Simulation summary

## A15 trivanadium silicide, P = 4 GPa
PET-OMat-S (machine-learned potential) results
remark: without LO-TO splitting
highest zone-center phonon: 353 cm-1

## SnOS [P-4m2], on the lattice of ZrOS
GW (G0W0 from PBEsol) results
theoretical band gap: 1.2 eV

## monoclinic zinc pyroarsenate [C2/m, monoclinic]
PBE results
lattice constant a: 6.813 Å
lattice constant b: 8.598 Å
lattice constant c: 4.886 Å
density: 4.720 g/cm³
mean distance to the nearest neighbour: 1.780 Å
β of the conventional cell: 105.2 °

## monoclinic Ti4Cr3N7 [C2/m, monoclinic]
PBEsol results
density of states within about 0.4 eV of the Fermi level: 0.427 states/eV per atom
spin polarisation near the Fermi level: -5.89 %
largest spin moment on one atom: 2.134 μB

## cubic mercury(I) oxide [Pn-3m, cubic]
r²SCAN results
remark: doubtful
density of states within about 0.2 eV of the Fermi level: 0.227 states/eV per atom

## tetragonal Sr2H2ClBr [P4mm, tetragonal], uniaxially strained by +1.6% along [100]
LDA results
volume: 19 Å³/atom

## HfSSe, two-dimensional crystal
PBEsol results
electron affinity: 5.2 eV

## sapphire (alumina)
r²SCAN results
elastic constant C33: 504.8 GPa
elastic constant C44: 150.0 GPa
expt.: C33 = 500.9 GPa (sapphire, single crystal), C44 = 146 GPa (sapphire, 293 K)

## cubic PrO2 [Fm-3m, cubic]
LAK results
remark: 4f levels left out
theoretical band gap: 0.0 eV
expt.: band gap = 2.0 eV (fluorite, powder, diffuse reflectance)

## MoTe2, sheet, +1% biaxial strain in its plane
CHGNet 0.3.0 (machine-learned potential) results
remark: without LO-TO splitting
highest zone-center phonon: 258 cm-1

## tetragonal Ga4P2AsSb [P-42m, tetragonal]
LDA results
shear modulus (Hill average): 46.29 GPa
Young's modulus (Hill average): 115.2 GPa
elastic constant C11: 119.0 GPa
elastic constant C12: 53.20 GPa
elastic constant C13: 52.89 GPa

## monoclinic aluminum phosphate [P21, monoclinic]
MACE-MPA-0 (machine-learned potential) results
energy relative to the I-4 structure: 1.89 meV/atom

## TaSiC2 [P3m1]
PBEsol results
density of states within about 0.4 eV of the Fermi level: 0.240 states/eV per atom

## orthorhombic Cs2Cu2Br3Cl3 [Fmm2, orthorhombic]
PET-OMAD-S (machine-learned potential) results
shear modulus (Hill average): 9.06 GPa
Young's modulus (Hill average): 22.84 GPa
Poisson's ratio (Hill average): 0.261
longitudinal speed of sound in a polycrystal: 2.510 km/s
transverse speed of sound in a polycrystal: 1.428 km/s
elastic Debye temperature: 156.3 K

## cubic SrSnO3 [Pm-3m]
optB88-vdW results
volume: 14 Å³/atom
expt.: SrSnO3 (Pnma): volume = 13.13 Å³/atom (diffraction)

## hexagonal B2NP [P-6m2, hexagonal], P = 2 GPa
r2SCAN+D3(BJ) results
lattice constant a: 2.896 Å
lattice constant c: 6.832 Å
density: 2.228 g/cm³
mean distance to the nearest neighbour: 1.672 Å
shortest distance from B to its first shell of neighbours: 1.672 Å
longest distance from B to its first shell of neighbours: 1.672 Å

## SiC4 [R3m], +1% biaxial strain in the (0001) plane
PBE results
volume: 8 Å³/atom

## trigonal CaMg2Sb2 [P-3m1, trigonal], +1.2% equibiaxial strain in (10-10)
PBEsol results
theoretical band gap: 0.7 eV

## hcp ruthenium [P63/mmc, hexagonal]
LDA results
remark: doubtful
mean Fermi velocity: 6.758 10⁵ m/s

## tetragonal AlAsS2Se2 [P-4, tetragonal], uniaxially strained by +1% along [110]
PBE+D3(BJ) results
volume: 26 Å³/atom

## tetragonal NbZrO4 [P-4m2, tetragonal]
PBE results
density of states within about 0.2 eV of the Fermi level: 0.648 states/eV per atom

## trigonal NbW2MoS8 [P3m1, trigonal], -1.5% equibiaxial strain in (0001)
rev-vdW-DF2 results
volume: 18 Å³/atom

## tetragonal CoCu3AgCd3 [P4mm, tetragonal]
PBE results
remark: not the ground state
theoretical band gap: 0.0 eV

## orthorhombic tin [Imma, orthorhombic]
PBE results
density: 6.993 g/cm³
mean distance to the nearest neighbour: 3.074 Å
lattice constant a: 5.764 Å
lattice constant b: 6.081 Å
lattice constant c: 3.217 Å
mean distance from the Sn site to its 6 nearest neighbours: 3.132 Å
expt.: Sn (white tin (tetragonal), I41/amd): density = 7.31 g/cm³